Calculated properties

compound & space group & experiment & method & result \\
\hline
Sc2S5 & Immm & - & r2SCAN+rVV10 & calculated min. direct gap 1.12 eV \\
CuZn3Ti4N8 & P1 & - & r²SCAN & calculated min. direct gap 0.35 eV \\
titanium dioxide & P4$_{2}$/nnm & TiO2 (anatase, I41/amd): smallest direct gap = 3.5 eV & r²SCAN & calculated min. direct gap 3.70 eV \\
defect chalcopyrite mercury gallium selenide & - & smallest direct gap = 1.95 eV (thiogallate, 300 K, optical), band gap = 1.95 eV & HSE06 & calculated min. direct gap 1.90 eV; calculated band-gap energy (incl. SOC) 1.75 eV \\